First-principles data

Nb₆NiRu₅ in #12 by r²SCAN -> volume per atom 15.5 Å³ per atom
Ba₄MgU₃O₁₂ in #12 by r2SCAN+U -> volume per atom 16.3 Å³ per atom
Sr₂Cu₄Al₅ in #69 by r²SCAN -> volume per atom 19.0 Å³ per atom
SrMg₅Pd₂ in #71 by r²SCAN -> volume per atom 22.9 Å³ per atom
BaAl₂Si₂ in #63 by r²SCAN -> volume per atom 24.0 Å³ per atom; vs expt.: BaAl2Si2 (Pnma): volume = 23.17 Å³/atom (90 K, diffraction)
Y4O in Pm-3m by r²SCAN -> volume per atom 25.0 Å³ per atom
SrLaRh₂N₂ in #115 by r²SCAN -> volume per atom 18.2 Å³ per atom
LiRaLaTeO₆ in #216 by r²SCAN -> volume per atom 13.2 Å³ per atom
La₂Ni₃RhSb₄ in #115 by r²SCAN -> volume per atom 20.7 Å³ per atom
CaRuIrAs₂ in #119 by r²SCAN -> volume per atom 18.8 Å³ per atom
Ca₂YNbO₆ in #12 by r²SCAN -> volume per atom 13.3 Å³ per atom
C₁₉H₁₃ClO in #7 by r2SCAN+rVV10 -> volume per atom 10.1 Å³ per atom